Formula; Symmetry; Case; Functional; Remark; Result; experiment
TiWO5; I4mm; -; SCAN; doubtful; electron band mass 0.40 m_0; -
Al3GaP4; P-43m; biaxially strained by -0.8% in the (111) plane; r²SCAN+D4; -; electron band mass 0.64 m_0; -
Ga6N5P; Cm; -; GFN1-xTB (tight binding); -; B0 86 GPa; -
FePtB; Fmmm; -; DFT (PBE); -; mean atomic volume 11 Å^3/atom; -
delta-VN; -; -; WC; -; mean atomic volume 9 Å^3/atom; volume 8.77 Å³/atom (diffraction)
BaCaF4; R-3m; biaxially strained by -0.75% in the (11-20) plane; PBE+D3; -; calculated smallest valence-to-conduction band gap at the same k-point 6.803 eV; -
SrScCu10; P6/mmm; -; DFT (PBE); -; mean atomic volume 15 Å^3/atom; -
Heusler MnNi2Ge; Fm-3m; at 5 GPa; DFT (PBEsol); -; mean atomic volume 11 Å^3/atom; -
Sb2S3; -; sheet, +1% biaxial strain in its plane; SCAN; -; VBM depth below vacuum 6.1 eV; -
γ-TeO2; P212121; +2% biaxial strain in the (100) plane; PBE0@PBE; -; calculated electronic band gap 4.7 eV; unstrained TeO2 (α, P41212): optical gap 3.75 eV
Li2Sn5; P4/mbm; -; DFT (PBEsol); doubtful: the k-mesh, or the interpolation on it, may be too coarse; mean density of states in a window of roughly ±0.4 eV centred on EF 0.332 states/eV per atom; -
MnCr2O4; F-43m; biaxially strained by -1% in the (001) plane; DFT (PBEsol); -; mean atomic volume 10 Å^3/atom; unstrained MnCr2O4 (Fd-3m): volume 10.72 Å³/atom (diffraction)
ScInGaN3; P3m1; -; DFT (PBEsol); -; electron band mass 0.37 m_0; -
Pb2ZrTiO6; I4mm; -; DFT (PBEsol); -; formation enthalpy -2.5 eV atom⁻¹; -
ZrWHf2N4; P-3m1; at the lattice parameters of ZrWMo2N4; revTPSS; -; mean density of states in a window of roughly ±0.2 eV centred on EF 0.403 states/eV per atom; -
LaNiO3; Pm-3m; at p = 2 GPa; DFT (PBEsol); -; mean density of states in a window of roughly ±0.2 eV centred on EF 0.271 states/eV per atom; -